Computed values

Within BEEF-vdW, Hf2Ta2C3N [Pmmm] is found to have a V/N of 11.7 Å³ per atom.

Within WC, zinc-blende AlP [F-43m] (+1.5% biaxial strain in the (111) plane) is found to have a V/N of 21.1 Å³ per atom.

A15 GaV3 was studied in optPBE-vdW, where its V/N equals 13.7 Å³ per atom.

cubic V4WZr [F-43m, cubic] was studied in HSE06, where its V/N equals 15.0 Å³ per atom.

monoclinic FeNi10Pt [C2/m, monoclinic] was studied in SevenNet-0 (machine-learned potential), where its V/N equals 11.3 Å³ per atom.

Hf4PtPd [P4/mmm] was studied in PBEsol, where its V/N equals 18.8 Å³ per atom.

When CSi (8-layer polytype, P63mc) at ambient pressure is measured, the volume is 10.34 Å³/atom (diffraction). Within r2SCAN, 8H-CSi [P63mc, hexagonal] (at 4 gigapascals) is found to have a V/N of 10.2 Å³ per atom.

Within r2SCAN, Ba2Ag3Ga [Pmm2] is found to have a V/N of 29.3 Å³ per atom.

tetragonal ordered Sc0.5Al0.5N [P-4m2, tetragonal] (at 2 gigapascals) was studied in WC, where its V/N equals 12.2 Å³ per atom.

Within r2SCAN, orthorhombic AlB2InP4 [Pmm2, orthorhombic] (at 2.5 gigapascals) is found to have a V/N of 16.5 Å³ per atom.

monoclinic AsBiSe [C2/m, monoclinic] (at 1 gigapascals) was studied in r²SCAN+D4, where its V/N equals 27.0 Å³ per atom.

Within rVV10, trigonal GaIn2Se2Te [P3m1, trigonal] (-0.8% [11-20] uniaxial strain) is found to have a V/N of 30.8 Å³ per atom.